Simulation summary

Calculations on TbMnGe (space group Pnma) with DFT-PBE yield a cell parameter a of 7.061 angstrom, a unit-cell edge length b of 4.170 angstrom and a c of 7.956 angstrom.
Calculations on K2MnSi3O9 (space group R3) with PBE+U yield a cell parameter a of 9.968 angstrom and a c of 15.02 angstrom.
Calculations on In2TeS (space group P4/mmm) with DFT-PBE yield a cell parameter a of 3.591 angstrom, a density of 6.383 g/cm^3 and a ⟨d_NN⟩ of 3.126 angstrom.
With DFT-PBEsol, we obtain for α-lead fluoride (space group Pnma) a cell parameter a of 6.397 angstrom, a unit-cell edge length b of 3.858 angstrom, a c of 7.649 angstrom, a density of 8.627 g/cm^3 and a ⟨d_NN⟩ of 2.423 angstrom. Experimentally, it has a = 6.427, b = 3.891, c = 7.636 Å (diffraction, on the paper's own axes) and a density of 8.24 g/cm³ (α, orthorhombic).
With DFT-PBEsol, we obtain for Mo2IrCo (space group P3m1) (-0.5% (0001) biaxial strain) a cell parameter a of 2.696 angstrom, a c of 8.754 angstrom, a density of 13.35 g/cm^3, a ⟨d_NN⟩ of 2.592 angstrom, a minimum first-shell coordination distance d_min of Ir of 2.605 angstrom and a first-shell Ir bond distance (max.) of 2.696 angstrom.
With DFT-r2SCAN, we obtain for Ni2Sn (space group P63/mmc) a cell parameter a of 4.248 angstrom, a c of 5.228 angstrom, a density of 9.596 g/cm^3 and a ⟨d_NN⟩ of 2.506 angstrom.
With PBE+D3(BJ), we obtain for SnZnO2 (space group P4mm) a cell parameter a of 3.888 angstrom, a c of 4.440 angstrom, a density of 5.347 g/cm^3 and a ⟨d_NN⟩ of 2.075 angstrom.
With DFT-PBEsol, we obtain for Ba2NbTiO6 (space group P4/mmm) a cell parameter a of 4.034 angstrom, a c of 8.056 angstrom, a density of 6.478 g/cm^3 and a ⟨d_NN⟩ of 2.170 angstrom.